r2SCAN+rVV10 gives LiSbO2 (C2/c) an atomic volume of 15.1 Å^3/atom. GGA-PBE predicts that KCu2S2 (C2/m) has an atomic volume of 20.0 Å^3/atom. r2SCAN+rVV10 predicts that TaO2(ClO2) (Pc) has an atomic volume of 14.3 Å^3/atom. r²SCAN gives HfZrPdN (Cmcm) an atomic volume of 15.2 Å^3/atom. r²SCAN gives SrPdPtH3 (I4mm) an atomic volume of 11.9 Å^3/atom. r2SCAN+D4 gives tungsten dichloride dioxide (Pmc2_1) an atomic volume of 23.7 Å^3/atom. r²SCAN gives L12 TaRh3 (Pm-3m) an atomic volume of 14.4 Å^3/atom. Measurements on TaRh3 (Pm-3m) find a volume of 14.38 Å³/atom (diffraction). HSE gives KSc2F7 (Cmmm) an atomic volume of 14.1 Å^3/atom. r2SCAN+rVV10 gives Au2HgSn3 (P63/mcm) an atomic volume of 24.2 Å^3/atom. r²SCAN gives RbCuH2 (C2/c) an atomic volume of 17.4 Å^3/atom. r²SCAN predicts that RbReO3 (Pm-3m) has an atomic volume of 12.2 Å^3/atom. r²SCAN predicts that WNiP2 (P6_3/mmc) has an atomic volume of 13.4 Å^3/atom. GGA-PBEsol predicts that Sr2CdZn3 (P-6m2) has an atomic volume of 25.2 Å^3/atom. r2SCAN+rVV10 gives ZrSiI (P4/nmm) an atomic volume of 23.8 Å^3/atom. r²SCAN gives Li2AuPS4 (C2) an atomic volume of 20.8 Å^3/atom. r2SCAN+D4 gives Nb2O2IBr3 (P1) an atomic volume of 24.7 Å^3/atom.